Simulation summary

Compound; Space group; Theory; Result; experiment
CrTiVTe4; Cm; r²SCAN; calculated VBM–CBM gap 0.00 eV; -
V4Ge2CN; P-3m1; r²SCAN; "interband contribution to ε2 at 3 eV 11; interband contribution to ε2 at 5 eV 14"; -
Ag₅Ga₂Al₂; C2/m; r²SCAN; "plasma frequency ωp 6.23 eV; RMS Fermi velocity 9.48 ×10⁵ m/s; ρλ 12.9 ×10⁻¹⁶ Ω m²; ωp,min 5.60 eV; largest intraband plasma frequency 6.82 eV; ρλ product along the best axis 11.5 ×10⁻¹⁶ Ω m²"; -
La₅AuSe₈; I4̄; r2SCAN+rVV10; "average partial charge on lanthanum by Bader partitioning 1.82 e; average partial charge on gold by Bader partitioning 0.13 e; average partial charge on selenium by Bader partitioning -1.15 e"; -
BaSrMnSe3; Pnma; r2SCAN+rVV10; "hole effective mass along the c axis 3.0 mₑ; hole eff. mass (a direction) 5.0 mₑ; effective mass of holes in the b direction 9.6 mₑ"; -
Na₃Cd₂FeO₆; C2/m; r2SCAN+U; "average QTAIM atomic volume of Na 8.1 Å3; average QTAIM atomic volume of Cd 14.5 Å3; average QTAIM atomic volume of Fe 6.6 Å3; average QTAIM atomic volume of O 13.9 Å3"; -
CaCeN₂; I4₁/amd; r²SCAN; mean atomic volume 15.6 Å³/atom; -
platinum digermanide (PtGe₂); Cmce; r²SCAN; "second-order elastic constant C44 46.7 GPa; second-order elastic constant C55 20.2 GPa; second-order elastic constant C66 4.4 GPa"; -
Rb₂Pu₃TiO₁₂; R3̄; r2SCAN+U; net magnetization 0.33 μB per atom; -
niobyl phosphate (NbO(PO₄)); Cc; r²SCAN; electron band mass 2.10 mₑ; -
Cs₂SnIBr₅; I4mm; r²SCAN; electronic band gap at the r2SCAN level without SOC 1.20 eV; Cs2SnIBr5 (alloy, Fm-3m): band gap 2.36 eV (film, optical absorption edge)
Ba₂In₂As₂P; C2/m; r2SCAN+rVV10; "EFG tensor eigenvalue Vzz for P 9.38 ×10²¹ V/m²; P quadrupolar asymmetry parameter ηQ 0.52"; -
Y₆Mg₅In; Cmmm; r²SCAN; "hyperbolic bandwidth 0.00 eV; average imaginary part of the interband relative permittivity (800–2500 nm) 20"; -
Ca₂RhGa₆; C2/m; r²SCAN; second-order elastic constant C46 14.0 GPa; -
Hf₆CoBi₂; P6̄2m; r²SCAN; "absorption cross section per unit volume of a small sphere in water from 400 to 700 nm 14 μm²/μm³; absorption cross section per unit volume of a small sphere in water from 700 to 1350 nm 4.6 μm²/μm³"; -
BaAgScSe₂S; Cmcm; r²SCAN; ΔHf -1.70 eV per atom; -